Computed values

Within PBE, Mg$_{2}$ZnO$_{3}$ in P$\bar{6}$m2 is found to have a static dielectric constant of 10.3.

As measured, BiSb3Te6 (alloy, R-3m) has a band gap of 0.17 eV (FTIR absorption edge). BiSb$_{3}$Te$_{6}$ in R3m was studied in r2SCAN, where its calculated band gap equals 0.15 eV.

Within PBE, VTaC$_{2}$ in P$\bar{6}$ is found to have a calculated band gap of 0.00 eV.

In the lab, As (R-3m) shows a volume of 21.52 Å³/atom (299 K, diffraction). Within r²SCAN+D3(BJ), As in Pm$\bar{3}$m is found to have a volume of 19.4 Å³ per atom.

When Sr2TiO4 (I4/mmm) is measured, the volume is 13.58 Å³/atom (diffraction). Within LAK, K2NiF4-type Sr$_{2}$TiO$_{4}$ is found to have a volume of 14.0 Å³ per atom.

Ga$_{2}$AlPAs$_{2}$ in Imm2 (uniaxial [001] strain of +2.4%, laterally clamped) was studied in PBE, where its energy relative to the unstrained cell equals 4.128 meV/atom and its uniaxial stress, positive in tension equals 2.522 GPa.

Within PBEsol, L12 NbRu$_{3}$ in Pm$\bar{3}$m (external pressure of 7.5 GPa) is found to have a lattice constant a of 3.818 Å, a density of 11.82 g/cm³ and a mean distance to the nearest neighbour of 2.700 Å.

Within LDA, Al$_{4}$Zr$_{2}$C$_{5}$ in R$\bar{3}$m (under biaxial strain of +1.5% in the (0001) plane) is found to have a density of states within about 0.4 eV of the Fermi level of 0.168 states/eV per atom, an energy relative to the unstrained cell of 7.628 meV/atom and a mean in-plane stress, positive in tension of 6.921 GPa.

As measured, BeCl2 (Ibam) has a volume of 22.58 Å³/atom (diffraction). alpha-BeCl2 in Ibam was studied in MACE-MPA-0+D3(BJ) (machine-learned potential), where its volume equals 22.6 Å³ per atom.

vacancy-ordered double perovskite Cs₂PtCl₆ (under uniaxial strain of +1% in the [111] direction) was studied in WC, where its mean electron effective mass equals 0.89 electron masses.

Sr$_{2}$ZrTiO$_{6}$ in Fm$\bar{3}$m was studied in HSE06, where its calculated band gap equals 3.87 eV.

Within r²SCAN+rVV10, GeSc2Te4 in R-3m is found to have a calculated band gap of 0.85 eV.

CrO in P42/mmc (-1.6% biaxial strain in the (001) plane) was studied in SCAN, where its net magnetic moment equals 0.00 μB per atom.

Ge5Si in Imm2 (+1% biaxial strain in the (001) plane) was studied in PBEsol (remark: without LO-TO splitting), where its highest zone-center phonon frequency equals 382 cm⁻¹.

tetragonal perovskite RbTaO3 in P4mm was studied in r²SCAN+D3(BJ)-ATM (remark: without LO-TO splitting), where its highest zone-center phonon frequency equals 552 cm⁻¹.

GeZr2O6 in C2 was studied in PBE, where its shear modulus (Hill average) equals 11.06 GPa, its Young's modulus (Hill average) equals 22.13 GPa, its Poisson's ratio (Hill average) equals 0.001, its longitudinal speed of sound in a polycrystal equals 2.725 km/s and its transverse speed of sound in a polycrystal equals 1.926 km/s.

PbGe in I$\bar{4}$m2 was studied in PBE, where its density equals 8.799 g/cm³, its mean distance to the nearest neighbour equals 2.980 Å, its lattice constant a equals 5.741 Å, its lattice constant c equals 3.204 Å and its mean distance from the Ge site to its 6 nearest neighbours equals 3.055 Å.

HfTa$_{2}$O$_{6}$ in P$\bar{3}$m1 was studied in MACE-MPA-0 (machine-learned potential) (remark: doubtful: it relaxed to a cell whose proportions differ from the given one's by over 8%), where its elastic constant C44 equals 133.4 GPa, its Poisson's ratio (Hill average) equals 0.382, its longitudinal speed of sound in a polycrystal equals 5.954 km/s, its transverse speed of sound in a polycrystal equals 2.602 km/s and its elastic Debye temperature equals 398.5 K.

Within SevenNet-l3i5 (machine-learned potential), CsCu$_{2}$Cl$_{3}$ in Cmcm (under biaxial strain of +3% in the (001) plane) is found to have an energy relative to the unstrained cell of 2.152 meV/atom and a mean in-plane stress, positive in tension of 0.421 GPa.

Cr$_{2}$OSeBr$_{2}$ in Pmm2 was studied in PBEsol, where its net magnetic moment equals 1.00 μB per atom.

Within PBE+D3, InGaS$_{2}$ in P$\bar{6}$m2 is found to have a formation energy of -0.66 eV per atom.

cubic GeTe in Fm-3m was studied in PBE, where its calculated smallest direct gap equals 0.391 eV.

TiCo2NiSi2 in Pmc21 was studied in PET-OMat-S (machine-learned potential), where its shear modulus (Hill average) equals 64.98 GPa, its Young's modulus (Hill average) equals 171.0 GPa, its Poisson's ratio (Hill average) equals 0.316, its longitudinal speed of sound in a polycrystal equals 6.086 km/s, its transverse speed of sound in a polycrystal equals 3.158 km/s and its elastic Debye temperature equals 460.7 K.

ZnCd$_{3}$Te$_{4}$ in P$\bar{4}$3m (uniaxial [110] strain of -3.6%, laterally clamped) was studied in HSE03, where its calculated band gap equals 1.69 eV.

In the lab, unstrained CuSe (hexagonal CuSe, P63/mmc) shows a highest zone-centre phonon of 262 cm⁻¹ (powder, micro-Raman spectroscopy). CuSe in F$\bar{4}$3m (constrained to the CuS lattice) was studied in PBEsol (remark: without LO-TO splitting), where its highest zone-center phonon frequency equals 289 cm⁻¹.

Within PBEsol, CaCdZnO3 in P3m1 is found to have a volume of 15.1 Å³ per atom.

Within PET-OMat-S (machine-learned potential), Sn2S2SeTe in P3m1 (remark: doubtful: it includes the strain energy of another functional's geometry) is found to have a formation energy of -0.23 eV per atom.

When MgZnO2 (alloy, P63mc) is measured, the band gap is 4.5 eV (film). Within GW (G0W0@PBE), MgZnO2 in P3m1 is found to have a calculated smallest direct gap of 3.562 eV.

MoRuN in I$\bar{4}$m2 (external pressure of 8 GPa) was studied in r2SCAN, where its volume equals 11.4 Å³ per atom.

When Cs2NaInCl6 (Fm-3m) is measured, the optical gap is 4.9 eV (powder, UV-vis absorption). double perovskite Cs$_{2}$NaInCl$_{6}$ was studied in HSE06, where its calculated smallest direct gap equals 4.648 eV.

When Ba2FeMoO6 (Fm-3m) at ambient pressure is measured, the saturation moment per atom is 0.39 μB (powder, 5 K, SQUID magnetometry at 5 T). double perovskite Ba₂FeMoO₆ in Fm3̄m, #225 (P = 4 GPa) was studied in LDA, where its net magnetic moment equals 0.40 μB per atom.

Within LDA, MgZnSe$_{2}$ in R$\bar{3}$m (external pressure of 1.5 GPa) is found to have a volume of 18.3 Å³ per atom.